Simulation summary

Task: estimate the DFT-PBE result for MgZn4S4Se (R3m) (+4.5% uniaxial strain along [0001]).
Answer: mh* (harmonic average over directions) 0.572 m0, total energy per atom referenced to zero strain 13.56 meV/atom and uniaxial stress (tension positive) 4.607 GPa

Q: What does DFT-PBEsol give for hexagonal La2O2S (P-3m1) (+1.2% biaxial strain in the (10-10) plane)?
A: The minimum optical phonon frequency ω_min at the Γ point (imaginary modes negative) is 102.1 cm^-1, the mean electronic dielectric constant ε∞ is 5.365 and the polarization-averaged long-wavelength refractive index is 2.316.
When unstrained La2O2S (P-3m1) is measured, the electronic permittivity is 4.67 and the refractive index is 2.21.